Computed values

We ran PBE on NaCdC12 (P6/mmm) (remark: doubtful: it relaxed to a cell whose proportions differ from the given one's by over 8%) and found that its formation energy from the elements is -0.05 eV atom⁻¹.
We ran PBE on ordered In<sub>0.2</sub>Sc<sub>0.8</sub>N (R-3m, #166) (remark: without LO-TO splitting) and found that its maximum zone-center phonon frequency (no LO-TO splitting) is 625 1/cm.
When PbCl2-type thorium disulfide (Pnma, #62) is calculated with PBEsol (remark: without LO-TO splitting), the maximum zone-center phonon frequency (no LO-TO splitting) is 332 1/cm.
When ordered Ge<sub>0.5</sub>Si<sub>0.5</sub>O<sub>2</sub> (P2, #3) (uniaxially strained by -1.5% along [001]) is calculated with PBEsol, the lowest ω<sub>opt</sub>(Γ) (< 0 if imaginary) is 62.46 1/cm, the mean high-frequency relative permittivity is 2.832 and the orientationally averaged refractive index in the long-wavelength limit is 1.683.
When intermetallic W<sub>7</sub>Nb (P-4m2, #115) is calculated with PBEsol, the volume per atom is 16.1 Å³ per atom.
When zirconium titanium nitride (Zr<sub>2</sub>TiN<sub>3</sub>) (C2/m, #12) (C2/m ordering, 50% unlike pairs) is calculated with BLYP (remark: doubtful: it includes the strain energy of another functional's geometry), the formation energy from the elements is -1.64 eV atom⁻¹.
When ordered AgCl<sub>0.5</sub>Br<sub>0.5</sub> (Imma, #74) (+2.4% equibiaxial strain in (001)) is calculated with PBEsol, the computed VBM–CBM gap is 0.71 eV.
When WVCN (Pm) (on the lattice of WNbCN) is calculated with TPSS, the N(E) within ~0.2 eV of E<sub>F</sub> is 0.703 states/eV per atom.
When ordered Hg<sub>0.5</sub>Zn<sub>0.5</sub>Se (P3m1, #156) (-0.8% equibiaxial strain in (0001)) is calculated with SevenNet-0 (machine-learned potential), the strain energy is 0.842 meV per atom and the avg. in-plane stress (+ = tension) is -0.626 GPa.
Experiment gives TlCl (cubic, Pm-3m) a band gap of 3.2 eV. When TlCl (Fm-3m) is calculated with HSE06@PBE, the computed VBM–CBM gap is 3.30 eV.
When intermetallic PdCu<sub>5</sub> (C2/m, #12) (-0.8% equibiaxial strain in (010)) is calculated with PBE, the lattice parameter a is 13.27 Å, the unit cell dimension b is 2.704 Å, the length of lattice vector c is 4.441 Å, the mass density is 9.305 g/cm^3, the mean nearest-neighbour distance is 2.556 Å and the distance from palladium to the closest atom in its first coordination shell is 2.600 Å.
When CuAu-ordered GaAlN2 (P-4m2) (+3% biaxial strain in the (110) plane) is calculated with PET-OMat-S (machine-learned potential), the volume per atom is 11.5 Å³ per atom.
We ran rVV10 on ordered W<sub>0.25</sub>Mo<sub>0.75</sub>S<sub>2</sub> (P-6m2, #187) and found that its lattice parameter a is 3.215 Å, its length of lattice vector c is 24.88 Å, its mass density is 5.431 g/cm^3, its mean nearest-neighbour distance is 2.437 Å, its distance from sulfur to the closest atom in its first coordination shell is 2.435 Å and its longest S bond length in the first coordination shell is 2.441 Å.
We ran PBE on SnGeO4 (Cmmm) and found that its polycrystalline shear modulus in the Voigt-Reuss-Hill approximation is 98.65 GPa, its polycrystalline Young's modulus (Hill) is 251.9 GPa, its Poisson's ratio (Voigt–Reuss–Hill average) is 0.277, its longitudinal wave velocity of the polycrystalline aggregate is 7.104 km/s and its v<sub>t</sub> (polycrystal) is 3.946 km/s.
When Hf5CN4 (R-3m) (+1.5% biaxial strain in the (0001) plane, other dimensions held) is calculated with LDA, the N(E) within ~0.2 eV of E<sub>F</sub> is 0.280 states/eV per atom, the strain energy is 9.889 meV per atom and the avg. in-plane stress (+ = tension) is 9.815 GPa.
We ran PBE+D3(BJ) on ordered W<sub>0.5</sub>Mo<sub>0.5</sub>S<sub>2</sub> (R3m, #160) (+0.75% equibiaxial strain in (0001)) and found that its conduction-band effective mass is 0.67 mₑ.
We ran PBEsol on ordered W<sub>0.5</sub>Mo<sub>0.5</sub>O<sub>3</sub> (P4cc, #103) (-2.25% equibiaxial strain in (001)) and found that its strain energy is 7.814 meV per atom and its avg. in-plane stress (+ = tension) is -4.240 GPa.
When BaF2 (Fm-3m) is measured, the electronic permittivity is 2.15 and the refractive index is 1.48 (average index). We ran PBEsol on cubic barium fluoride (Fm-3m, #225) and found that its lowest ω<sub>opt</sub>(Γ) (< 0 if imaginary) is 182.8 1/cm, its mean high-frequency relative permittivity is 2.405, its orientationally averaged refractive index in the long-wavelength limit is 1.551 and its optical anisotropy Δn (n<sub>e</sub> − n<sub>o</sub>) is 0.000.
When intermetallic AgInCuSn (Pmn2<sub>1</sub>, #31) is calculated with PBEsol, the N(E) within ~0.2 eV of E<sub>F</sub> is 0.357 states/eV per atom.
We ran PBE+U on strontium magnesium manganese fluoride (Sr<sub>4</sub>Mg<sub>3</sub>MnF<sub>16</sub>) (Cm, #8) and found that its magnetization M is 0.21 μB per atom.
In the lab, KO3I (triclinic, P1) shows a refractive index of 1.7 (single crystal, at 500 nm, least principal value). When rhombohedral KO<sub>3</sub>I is calculated with PBEsol, the mean high-frequency relative permittivity is 3.546, the orientationally averaged refractive index in the long-wavelength limit is 1.883 and the optical anisotropy Δn (n<sub>e</sub> − n<sub>o</sub>) is -0.134.
We ran r2SCAN on SiMoN2 (P4/mmm) and found that its computed VBM–CBM gap is 0.00 eV.
When Sb3Se2 (P-421m) is calculated with PBEsol, the mass density is 6.055 g/cm^3, the mean nearest-neighbour distance is 2.636 Å, the lattice parameter a is 7.084 Å, the length of lattice vector c is 5.718 Å and the mean first-shell distance at the Sb site is 3.099 Å.
We ran PBE on BeHgZn2S4 (P3m1) and found that its conduction-band effective mass is 0.17 mₑ.
We ran r2SCAN on a free-standing 2D crystal of VPBr (strained -1% along both in-plane axes) and found that its N(E) within ~0.2 eV of E<sub>F</sub> is 0.576 states/eV per atom and its maximum spin magnetic moment on a single atom is 0.487 μB.
In experiments on unstrained NiO (Fm-3m), the volume is 9.12 Å³/atom (diffraction). We ran rigid-ion Morse (force field) on NiO (nickel oxide) (P4<sub>2</sub>/mmc, #131) (uniaxially strained by -2% along [100]) and found that its volume per atom is 11.6 Å³ per atom.
When HfZr<sub>2</sub>CN<sub>2</sub> (P3m1, #156) is calculated with optB88-vdW, the volume per atom is 12.4 Å³ per atom.
Measurements on GeO2 (rutile, P42/mnm) find a band gap of 4.68 eV (10 K, optical absorption). When alpha-PbO2-type germanium dioxide is calculated with r²SCANh, the computed direct gap E<sub>g</sub>,dir is 3.561 eV.
We ran rigid-ion Morse (force field) on ordered Zr<sub>0.25</sub>Ti<sub>0.75</sub>O<sub>2</sub> (P-4m2, #115) (uniaxially strained by -3% along [001]) and found that its volume per atom is 12.0 Å³ per atom.
When BaSrTiPbO<sub>6</sub> (Pmm2, #25) is calculated with PBE+rVV10L, the computed VBM–CBM gap is 1.34 eV.
We ran Tersoff (force field) on alpha-cristobalite SiO2 (P41212) (+2% uniaxial strain along [001]) and found that its lowest ω<sub>opt</sub>(Γ) (< 0 if imaginary) is -41.61 1/cm.
We ran r2SCAN on B3PAs2 (Imm2) (+2.4% biaxial strain in the (100) plane, other dimensions held) and found that its mean nearest-neighbour distance is 2.027 Å, its distance from arsenic to the closest atom in its first coordination shell is 2.079 Å and its longest As bond length in the first coordination shell is 2.124 Å.